First-principles data

Compound & Symmetry & Case & Theory & Remark & Result & experiment \\
\hline
NbSe₅W & P2₁/m, #11 & +2.4% biaxial strain in the (100) plane & DFT-LDA & - & mean density of states in a window of roughly ±0.4 eV centred on EF 0.224 states/eV per atom & - \\
Co3RuNi4Si4 & Pm & - & GGA-PBEsol & - & spin polarization near the Fermi level -7.69 %; largest local magnetic moment (spin contribution) 0.286 μB & - \\
C10H8Cl2AgI2N2 & P-1 & -1.2% biaxial strain in the (001) plane & rVV10 & - & mean density of states in a window of roughly ±0.4 eV centred on EF 0.115 states/eV per atom; strain energy per atom 0.382 meV per atom; mean in-plane stress (negative in compression) -0.393 GPa & - \\
HfSiO4 & I41/amd & - & HSE & - & a 6.560 Å; unit-cell edge length c 5.946 Å; density ρ 7.024 g/cm³; mean distance to the closest neighbouring atom 1.703 Å; distance from hafnium to the closest atom in its first coordination shell 2.109 Å; d_max from Hf to its first coordination shell 2.249 Å & a = 6.571, c = 5.972 Å (zircon-type tetragonal, ceramic, 300 K, X-ray diffraction), density = 6.976 g/cm³ (hafnon, zircon type, from X-ray cell) \\
GeIr₇ & Fm3̄m, #225 & - & WC & - & mean density of states in a window of roughly ±0.2 eV centred on EF 0.789 states/eV per atom & - \\
xenon (Xe) & Im3̄m, #229 & - & LDA+SOC & - & electron effective mass m* 0.44 m₀ & - \\
In₄Sb & P3̄m1, #164 & on the lattice of In4Bi & GGA-PBEsol & - & mean distance to the closest neighbouring atom 3.289 Å; mean distance between the antimony site and the 12 closest atoms 3.362 Å & - \\
Br₆CsOs & R3̄m, #166 & at 1 GPa & HSE & - & largest local magnetic moment (spin contribution) 2.209 μB & - \\
Hf₃S₄Te₄V & P3m1, #156 & - & HSE & doubtful: it includes the strain energy of another functional's geometry & ΔEf -1.25 eV atom⁻¹ & - \\
CrRu₅ & Cmmm, #65 & - & r²SCAN & doubtful: it includes the strain energy of another functional's geometry & ΔEf 0.18 eV atom⁻¹ & - \\
Mn₅Pd & Amm2, #38 & - & GGA-PBEsol & - & atomic volume 11.0 A^3/atom & - \\
In₂NZr₆ & P4/mmm, #123 & - & HSE & doubtful: it includes the strain energy of another functional's geometry & ΔEf -0.64 eV atom⁻¹ & - \\
strontium tungstate (SrWO₄) & I4₁/amd, #141 & on the lattice of BaWO4 & GGA-PBEsol & - & bulk modulus 30 GPa & unstrained SrWO4 (I41/a): bulk modulus = 64 GPa \\
ordered Sn₀.₅Ge₀.₅O₂ & I4₁/amd, #141 & - & GGA-PBEsol & - & density ρ 6.138 g/cm³; mean distance to the closest neighbouring atom 1.810 Å; a 6.581 Å; unit-cell edge length c 6.380 Å; mean distance between the tin site and the 8 closest atoms 2.194 Å & - \\
ordered Ag₃Ta₀.₅Nb₀.₅S₄ & P4̄m2, #115 & - & MACE-MPA-0 (machine-learned potential) & without LO-TO splitting & maximum zone-center phonon frequency (no LO-TO splitting) 382 1/cm & - \\
CuGa₂Hf₆ & P6̄2m, #189 & at 8 GPa & r²SCAN & - & a 7.579 Å; unit-cell edge length c 3.301 Å; density ρ 12.88 g/cm³; mean distance to the closest neighbouring atom 2.725 Å; mean distance between the copper site and the 6 closest atoms 2.580 Å & - \\
Ga₃Ru₇ & C2/m, #12 & - & GAM & doubtful: it includes the strain energy of another functional's geometry & ΔEf -0.20 eV atom⁻¹ & - \\
Nb & Im-3m & - & rev-vdW-DF2 & - & calculated band-gap energy 0.00 eV & band gap = 0 eV (a metal, no gap) \\
Na2ScInCl6 & R3 & R3 order with 50% unlike pairs & SevenNet-0 (machine-learned potential) & - & Debye temperature ΘD from the average sound velocity 186.5 K & - \\
Co₃Fe & P6̄m2, #187 & - & GGA-PBEsol & - & a 2.461 Å; unit-cell edge length c 8.098 Å; density ρ 9.091 g/cm³; mean distance to the closest neighbouring atom 2.447 Å & - \\
C₆H₇FO₃ & P1, #1 & - & rVV10 & - & atomic volume 8.1 A^3/atom & volume = 8.39 Å³/atom (150 K, diffraction) \\
BaBr₂O₂Sn & P4mm, #99 & on the lattice of PbSnO2Br2 & r2SCAN+rVV10 & - & mean distance to the closest neighbouring atom 2.535 Å; mean distance between the barium site and the 4 closest atoms 2.647 Å & - \\
Ni₇Zr & P6̄m2, #187 & - & HSE & doubtful: the cell isn't fully relaxed & magnetic moment 0.43 μ_B/atom & - \\
Cr₂Ta₅ & R3̄m, #166 & -1.5% biaxial strain in the (0001) plane & optPBE-vdW & - & atomic volume 16.2 A^3/atom & - \\